Calculated properties

rhombohedral InGaAl2O6 (No. 146), neutral missing Ga atom, 40-site supercell | DFT (PBEsol) | mean radial shift ⟨Δr⟩ of the defect's first neighbours (negative if inward): 0.182 Å | maximum host-atom displacement Δr_max: 0.432 Å
pyrite PdSe2(110) surface, 6.7 Å thin film | DFT (PBEsol) | electron work function: 5.00 eV; vs lab value: PdSe2 (puckered pentagonal layered, Pbca): work function 4.88 eV (film, 20 layers, Kelvin probe force microscopy)
LaAlGe, thin (110)-oriented layer, ca. 8 Å thick | DFT-LDA | DOS within ~0.2 eV of EF: 0.489 states/eV per atom
CdZnSe2 (R3m), (11-20) surface, 10.3 Å film | DFT (PBEsol) | theoretical band-gap energy: 1.44 eV; vs lab value: bulk CdZnSe2 (alloy, F-43m): band gap 2.1 eV (experimental value quoted from Adachi's 2009 compilation)
AlSb (F-43m), (110) surface, 4.4 Å film | hybrid DFT (HSE06) | theoretical smallest direct gap: 2.252 eV; vs lab value: bulk AlSb (F-43m): smallest direct gap 2.3 eV (300 K)
tetragonal LaYBi2Se4 (No. 123) | DFT (PBE) | maximum zone-centre phonon frequency ω_max of the modelled cell: 165.1 cm-1
hexagonal Mg3SeTe2 (No. 186) | DFT (PBE) | volume per atom: 31.8 Å^3/atom
B1 BaS(110) surface, 4.4 Å thin film | DFT-LDA | E_surf: 0.65 J/m2